Compound, Symmetry, Case, Method, Theoretical energy band gap [eV], lab value
NbHfSi2O7, C2, -, DFT (PBEsol), 0.0, -
half-Heusler ScAuSn, F-43m, "-3% uniaxial strain along [001], other dimensions held", HSEsol, 0.2, -
WP2, Immm, same cell size and shape as TaP2, hybrid DFT (HSE06), 0.0, "unstrained WP2 (Cmc21): band gap 0 eV (a metal, no gap)"
PtAu5, Cmmm, -3.6% biaxial strain in the (100) plane, DFT (PBEsol), 0.0, -
SrMgAu2Si2, P-3m1, on the lattice of SrMgCu2Si2, HSEsol, 0.0, -
Pt5Ag, C2/m, -, DFT (PBEsol), 0.0, -
Be2PbSnSeTe3, Pm, -, DFT (LDA), 0.0, -
BiGaSr2O6, C2/m, same cell size and shape as Sr2AuBiO6, AM05, 0.5, -